Simulation summary

Al₄P₃As (P4̄m2, #115)
functional: PBEsol on HSE06 bands + SOC
remark: doubtful
direction-averaged hole drift mobility at room temperature: 129.7 cm²/Vs
μ_h (⊥ c, 300 K): 139.9 cm²/Vs
μ_h,c (300 K): 109.3 cm²/Vs
μ_h (strain-plane average, 300 K): 139.9 cm²/Vs
μ_h,⊥ (⊥ to strained plane, T = 300 K): 109.3 cm²/Vs

Ga5P4Sb (Cm)
functional: r²SCAN
mean distance between the phosphorus site and the 4 closest atoms: 2.379 Å

rhombohedral lanthanum orthoferrite, -2.4% isotropic strain within the (0001) plane
functional: PBEsol
net magnetization: 0.53 μB per atom
experiment: unstrained LaFeO3 (orthorhombic perovskite, Pnma): saturation moment per atom = 0.0088 μB (single crystal, in a saturating field, weak ferromagnetic moment of canted antiferromagnet)

ZnCd₂C₃N₆ (C2/m, #12), -1% isotropic strain within the (010) plane
functional: PBEsol
minimum optical phonon frequency ω_min at the Γ point (imaginary modes negative): 85.65 1/cm
average electronic part of the relative permittivity: 4.772
n_∞ (orientational average): 2.184

silicon (Ia3̄, #206), under 8 GPa
functional: GFN1-xTB (tight binding)
minimum optical phonon frequency ω_min at the Γ point (imaginary modes negative): 125.1 1/cm

rutile SnO2 (P42/mnm), -1.2% uniaxial strain along [100]
functional: PBEsol
average volume per atom: 12.1 Å^3/atom
experiment: unstrained SnO2 (P42/mnm): volume = 11.92 Å³/atom (diffraction)

Mo6RuAlC4 (P-6m2)
functional: r²SCAN
near-Fermi-level density of states (DOS, window half-width ≈ 0.4 eV): 0.637 states/eV per atom

CaZr₂Ir₂ (Fmmm, #69)
functional: HSE12s
average volume per atom: 22.3 Å^3/atom

GaAlP₂ (R3m, #160)
functional: r²SCAN
average volume per atom: 20.4 Å^3/atom

Na3TeF (Pm-3m), +2.4% uniaxial strain along [111]
functional: HSE06+BSE
BSE refractive index at 589 nm: 2.411

BaSrZr₂O₆ (Imm2, #44)
functional: r²SCAN
remark: doubtful
hole eff. mass (directional harmonic avg.): 2.375 m0

Mn₃Te₄ (R3̄m, #166)
functional: rev-vdW-DF2+SOC
net magnetization: 1.79 μB per atom

Sr2Zn2In2GaSn3 (C2)
functional: PBEsol
ΔH_f: -0.34 eV atom⁻¹

LiAlSiSe4 (I-4)
functional: PET-OMat-S (machine-learned potential)
Voigt–Reuss–Hill shear modulus: 17.35 GPa
Young's modulus E in the Hill approximation: 42.71 GPa
C11: 42.52 GPa
C12: 9.91 GPa
C13: 23.45 GPa
C33: 43.91 GPa

GeNi3Si2 (P4mm)
functional: PBEsol+DMFT
maximum long-time d-shell magnetic moment in the paramagnetic phase: 0.094 μ_B
highest instantaneous on-site magnetic moment of the d electrons: 1.007 μ_B
quasiparticle mass enhancement: 1.265

La2Pd2ZnHgGa4 (C222)
functional: r²SCAN
near-Fermi-level density of states (DOS, window half-width ≈ 0.4 eV): 0.561 states/eV per atom
highest phonon frequency at q = 0 for the cell used in the calculation: 219.3 1/cm